First-principles data

At the r2SCAN+rVV10 level, K2LaBiSe4 (P2/m) shows a computed band gap of 2.14 eV.

At the r2SCAN+U level, K5Co2F12 (C2/m, No. 12) shows a computed band gap of 0.76 eV.

According to r2SCAN meta-GGA, Fe9Co7 (Pm-3m, No. 221) has a net magnetic moment of 2.41 μB/atom.

According to r2SCAN meta-GGA, NaNH2 (sodium amide) (P4222, No. 93) has a volume of 12.4 Å³/atom. In experiments on NaNH2 (Fddd), the volume is 11.79 Å³/atom (diffraction).

According to HSEsol, Rb3As7 (R3m, No. 160) has a computed band gap of 1.65 eV.

At the DFT (PBE) level, Li2FeF4 (Cmmm, No. 65) shows a largest atomic moment of 3.32 μB, a magnetisation of 0.00 T and a lead of parallel spins over the best other order of -2 meV per magnetic atom.

According to r2SCAN+rVV10, Cs2SnBr2Cl2 (I4/mmm, No. 139) has a net magnetic moment of 0.00 μB/atom.

At the r2SCAN meta-GGA level, Li2TiTeO6 (R3, No. 146) shows a bulk modulus of 147 GPa.

According to r2SCAN+rVV10, NiRuTaTe2 (Pnma) has a net magnetic moment of 0.00 μB/atom.

According to DFT (PBE), CrMnPt2 (I4/mmm, No. 139) has a net magnetic moment of 0.00 μB/atom.

At the r2SCAN meta-GGA level, KPt2InS6 (C2/m) shows a density of 4.70 g/cm³, an energy above competing phases of -1 meV/atom and a cohesive energy of 3.97 eV/atom.

According to r2SCAN meta-GGA, Nb2Ni3Al (P63/mmc) has a largest atomic moment of 0.55 μB, a magnetisation of 0.37 T, a size of the spin polarisation at Fermi level of 46 % and a lead of parallel spins over the best other order of 11 meV per magnetic atom.

According to HSE06 hybrid DFT, Na3InF6 (sodium hexafluoroindate) (Fm-3m, No. 225) has a computed least direct gap of 6.95 eV, a density of 3.25 g/cm³ and an energy above competing phases of 125 meV/atom.

At the r2SCAN meta-GGA level, antiperovskite Sc3InN shows a shear modulus of 89.2 GPa and a Young's modulus of 212 GPa.

According to r2SCAN+rVV10, AgCuHgI4 (I-4, No. 82) has a Debye mean of the sound speeds of 1.23 km/s, a highest sound speed in any direction of 2.42 km/s, a lowest sound speed in any direction of 0.82 km/s, an acoustic impedance of a polycrystal of 13.8 MRayl and a least lattice thermal conductivity at 300 K by Cahill's model of 0.23 W/(m K).

At the r2SCAN+rVV10 level, zinc-blende cadmium sulfide (NM calculation) shows a bulk modulus of 63 GPa. Measurements on CdS (P63mc) find a bulk modulus of 59 GPa.

At the r2SCAN+rVV10 level, SrSnN2 (I-42d) shows a computed band gap of 1.57 eV.

According to HSE06 hybrid DFT, (P4N4Br8)(Br2)2 (P-1, No. 2) has a computed least direct gap of 3.50 eV.

At the HSE06 hybrid DFT level, Ba3SiO5 (tribarium silicate) (P-43m, No. 215) shows a formation energy of -2.91 eV/atom.

At the DFT (PBE) level, FeCr2S4 (iron chromium sulfide) (P-3m1, No. 164) shows a computed band gap of 0.00 eV.

At the r2SCAN meta-GGA level, Cr2GeAsO8 (Imm2, No. 44) shows a density of 5.57 g/cm³, an energy above competing phases of 6 meV/atom and a cohesive energy of 4.93 eV/atom.

At the DFT (PBE) level, ZrTa4C5 (I4/m, No. 87) shows a formation energy of -0.66 eV/atom.

According to PBEsol+U+V, inverse spinel nickel ferrite (Imma, No. 74) (element: Fe) has a mean U by linear response of 6.12 eV, a mean V to the ligands by linear response of 1.10 eV and a d share of the valence-band top by PBEsol+U+V of 14 %.

According to r2SCAN+rVV10, MgPd4P2 (Cmmm) has a density of 7.94 g/cm³, an energy above competing phases of 37 meV/atom, a cohesive energy of 4.39 eV/atom and a states at Fermi level of 0.32 per eV per atom.